DFT results

When Ga4AlAs5 [Cm] is calculated with PET-OMat-S (machine-learned potential), the average volume per atom is 23.8 Å3/atom. We ran SevenNet-0+D3(BJ) (machine-learned potential) on GeSiO4 [P21/c] and found that its average volume per atom is 8.7 Å3/atom. We ran PET-OMAD-S (machine-learned potential) on PtPd [C2/m] and found that its average volume per atom is 14.7 Å3/atom. When anatase TiO2 is calculated with DFT-PBE, the average volume per atom is 11.7 Å3/atom. As measured, it has a volume of 11.36 Å³/atom (diffraction). We ran DFT (LDA) on α-MoTe2 and found that its average volume per atom is 24.1 Å3/atom. Experiment gives MoTe2 (P63/mmc) a volume of 24.96 Å³/atom (diffraction). We ran DFT-PBE on K3AuO [Pm-3m] and found that its average volume per atom is 29.7 Å3/atom. As measured, it has a volume of 28.78 Å³/atom (diffraction). We ran rev-vdW-DF2 on Hf3S2Se2Te2 [C2/m] and found that its average volume per atom is 25.9 Å3/atom. When Cd2TeSe [P-4m2] is calculated with DFT-r2SCAN, the average volume per atom is 31.9 Å3/atom. When cubic antiperovskite Ca3NSb is calculated with DFT-PBE, the average volume per atom is 23.2 Å3/atom. Measurements on it find a volume of 22.87 Å³/atom (diffraction). When Fe3HgC [Pm-3m] is calculated with DFT-PBE, the average volume per atom is 12.1 Å3/atom. When Ta2NbVO10 [Pm] is calculated with DFT-PBEsol (remark: doubtful: the cell isn't fully relaxed), the average volume per atom is 16.4 Å3/atom. We ran DFT (LDA) on TiSSe [P3m1] and found that its average volume per atom is 18.8 Å3/atom.